1. niobium arsenide (NbAs) [I41md]: GGA-PBEsol V/N 17.1 Å³ per atom [measured: volume 17.39 Å³/atom (diffraction)]
2. Nb-W compound NbW [P21/m]: GGA-PBE V/N 16.9 Å³ per atom
3. rock-salt NaI: GGA-PBEsol V/N 32.8 Å³ per atom [measured: volume 33.90 Å³/atom (diffraction)]
4. Si5Ge3Sn2 [Imm2]: PET-MAD-S 1.6 (machine-learned potential) V/N 23.6 Å³ per atom